Computed values

[BEEF-vdW] tetragonal ZrAlAgTe4 [I-4, #82]: average volume per atom = 36.3 Å³ per atom
[HSE06+D3] orthorhombic ZrS3 [Cmcm, #63], under uniaxial strain of +1.5% in the [001] direction, other dimensions fixed: effective mass of electrons = 0.73 m0
[SevenNet-l3i5 (machine-learned potential)] cubic MnCrMo2 [Fm-3m, #225] (remark: without LO-TO splitting): highest optical phonon frequency at Γ = 247 cm⁻¹
[HSE06+D3(BJ)] triclinic C14H14N4O4 [P-1, #2], biaxially strained by +3% in the (001) plane, cell otherwise fixed: theoretical band-gap energy = 3.15 eV
[MACE-MPA-0 (machine-learned potential)] tetragonal Ga2Rh4VMg [P4/mmm, #123]: E_form = -0.64 eV/atom
[GW (G0W0@PBE)] hexagonal SnKAs [P6_3mc, #186]: theoretical band-gap energy = 0.54 eV; vs experimental value: optical gap = 0.65 eV (from a Tauc plot for an indirect gap, at an unstated temperature, by diffuse reflectance)
[HSE06] orthorhombic In2B2NAs3 [Amm2, #38]: near-Fermi-level density of states (DOS, window half-width ≈ 0.2 eV) = 0.323 states/eV per atom
[PBEsol] Ti4Pd3Au [Pm]: average volume per atom = 15.5 Å³ per atom
[PBEsol] LiRu3C [Pm-3m]: bulk modulus K = 233 GPa
[MACE-MPA-0 (machine-learned potential)] monoclinic PtSnTiTe6 [Cm, #8]: average volume per atom = 31.1 Å³ per atom
[PET-MAD-S 1.6 (machine-learned potential)] lonsdaleite Si: lowest optical phonon frequency at Γ (imaginary shown as negative) = 118.9 cm⁻¹
[SevenNet-l3i5 (machine-learned potential)] perovskite-type Mn4C [Pm-3m, #221], [001] axis strained uniaxially by +2.4%: average volume per atom = 11.0 Å³ per atom
[PBEsol] tetragonal Mn2VGe [P4/mmm, #123], +1.2% biaxial strain parallel to (100): total magnetic moment per atom = 0.24 μ_B/atom
[HSE06] monoclinic InTi2Te4 [P2/m, #10] (remark: doubtful): near-Fermi-level density of states (DOS, window half-width ≈ 0.2 eV) = 0.491 states/eV per atom
[PBEsol+DMFT] tetragonal Ga3NiLa [I4mm, #107]: maximum dynamically screened moment of a d shell in the paramagnetic state = 0.040 μB, maximum instantaneous local moment of a d shell = 0.983 μB, m*/m_band = 1.092
[r2SCAN+D3(BJ)] trigonal Sn4NbS6Se4 [P3m1, #156], sheared by +1.2% between the [11-20] and [1-100] axes: near-Fermi-level density of states (DOS, window half-width ≈ 0.4 eV) = 0.170 states/eV per atom, energy difference ΔE with respect to the unstrained lattice = 0.519 meV/atom, stress in shear = 0.591 GPa